Simulation summary

Within PBEsol, rock-salt InN (Fm-3m) is found to have a volume per atom of 12.6 A^3/atom. Experimentally, InN (P63mc) has a volume of 15.39 Å³/atom (diffraction). Within EAM (force field), cubic AuFe4Mo (F-43m, no. 216) (+1% equibiaxial strain in (001)) is found to have a volume per atom of 13.3 A^3/atom. Within PBEsol, rhombohedral GaAg2ZnLa4 (R-3m, no. 166) is found to have a volume per atom of 26.0 A^3/atom. Within PET-OMAD-S (machine-learned potential), Ga2Al4P5As (P3m1) (-1.5% biaxial strain in the (0001) plane) is found to have a volume per atom of 20.3 A^3/atom.